crystal & symmetry & system & functional & calculated minimum direct band gap [eV] & experiment \\
\hline
zinc telluride & - & +1.6% (001) biaxial strain, out-of-plane dimension fixed & GW (G0W0 from PBE) & 2.043 & unstrained ZnTe (F-43m): band gap 2.26 eV \\
rhombohedral ordered ZnSe$_{0.5}$Te$_{0.5}$ & R3m & - & GW (G0W0 from PBE) & 1.275 & ZnSe0.5Te0.5 (alloy, F-43m): band gap 2.12 eV \\
orthorhombic lead titanate & Amm2 & -0.75% biaxial strain parallel to (001) & DFT-LDA & 2.567 & - \\
tetragonal hafnium germanate & I4$_1$/a & - & HSE06@PBE & 5.951 & - \\
trigonal Ba$_2$SrO$_3$ & P-3m1 & at 3 gigapascals & HSE06@PBE & 3.860 & - \\
monoclinic Y$_3$Sc$_4$N$_7$ & Cm & -2% biaxial strain parallel to (001) & r²SCAN & 0.998 & - \\
monoclinic Rb$_2$SrPbBr$_6$ & P2$_1$/c & - & PBE0@PBE & 4.067 & - \\
monoclinic Pb$_2$P$_2$S$_7$ & C2 & uniaxial strain ∥ [001]: +1% & GGA-PBEsol & 1.865 & - \\
rhombohedral ordered AlAs$_{0.5}$Sb$_{0.5}$ & R3m & shear strain of +2.25% between the [1-100] and [0001] directions & r²SCAN & 0.777 & - \\
In2GaP3 & P3m1 & - & GW (G0W0 from PBE) & 1.158 & - \\
CaSn$_3$O$_4$ & - & ultrathin sheet, both in-plane lattice constants changed by +2% & GGA-PBE & 1.933 & - \\
indium monosulfide & - & ultrathin sheet, both in-plane lattice constants changed by +0.5% & rSCAN & 2.554 & - \\